Sc₂TiIn₃ (P4/mmm, no. 123) | N12 (remark: doubtful) | volume per atom 20.5 A^3/atom
In2P2S2Te5Se (P1) | DFT (LDA) | calculated minimum vertical band gap 0.654 eV
PdNi₂Al (P4/mmm, no. 123), under 7.5 GPa pressure | DFT (LDA) | total magnetic moment per atom 0.00 μB per atom
ZrZnSb₂ (Amm2, no. 38) | DFT-PBEsol | heat of formation -0.41 eV/atom
ZnTe (P6₃/mmc, no. 194) | OFR2 | volume per atom 23.0 A^3/atom; vs observed: ZnTe (F-43m): volume 28.22 Å³/atom (diffraction)
PtPd₃ (Cmmm, no. 65) | PET-OMAD-S (machine-learned potential) | volume per atom 14.6 A^3/atom
ordered SrNi₂Si₁.₅Ge₀.₅ (Amm2, no. 38) | DFT (r2SCAN) | mean Ge–neighbor distance (4 nearest neighbors) 2.369 Å
ordered Sc₀.₂₅Ga₀.₂₅Al₀.₅N (P3m1, no. 156), uniaxial strain ∥ [0001]: +0.5% | DFT (r2SCAN) | volume per atom 11.6 A^3/atom
epsilon-InSe (P-6m2) | DD-RSH-CAM | calculated minimum vertical band gap 1.504 eV; vs observed: band gap 1.31 eV (4 K, near-band-edge photoluminescence peak)
GeC (R-3m, no. 166), -0.5% biaxial strain parallel to (0001) | DFT (r2SCAN) | wavenumber of the lowest-lying optical phonon at the Brillouin zone centre (negative if imaginary) 139.9 1/cm | Tr(κ_L)/3 at 300 K 158.5 W/(m K) | phonon thermal conductivity κ_ph in the plane normal to c at 300 K 168.7 W/(m K) | phonon thermal conductivity along the c-axis at 300 K 138.2 W/(m K) | average lattice thermal conductivity of the isotopically pure crystal at 300 K 255.0 W/(m K)
α-B (R-3m), +2.4% biaxial strain in the (0001) plane | DFT (LDA) | ΔE vs. the undeformed cell 13.84 meV per atom | avg. in-plane stress (+ = tension) 12.60 GPa
Au₃Cu₅ (Cmmm, no. 65), -2.4% biaxial strain parallel to (001) | DFT (r2SCAN) | calculated bandgap energy 0.00 eV